First-principles data

formula; space group; system; method; remark; result; observed
stannite-type Cu2CdSnSe4; -; -; DFT (PBEsol); -; average volume per atom 24.1 Å³/atom; volume = 24.26 Å³/atom (diffraction)
orthorhombic PbGeSTe; Pmmn, no. 59; at the lattice parameters of PbSnSTe; DFT (PBE); -; calculated minimum direct band gap 0.675 eV; -
monoclinic Sn5Ge7; C2, no. 5; (010) biaxial strain, ε∥ = +3%, ε⊥ = 0; DFT (r2SCAN); doubtful: the gap is so narrow that the bands may be crossed or inverted; calculated minimum direct band gap 0.148 eV; -
MoZrSe4; P-6m2; -1% biaxial strain in the (0001) plane; rev-vdW-DF2; -; "length of lattice vector a 3.455 Å; c 13.00 Å; density 6.218 g/cm3; average nearest-neighbour interatomic distance 2.617 Å; d_min(Se–first shell) 2.573 Å; maximum first-shell bond length around selenium 2.660 Å"; -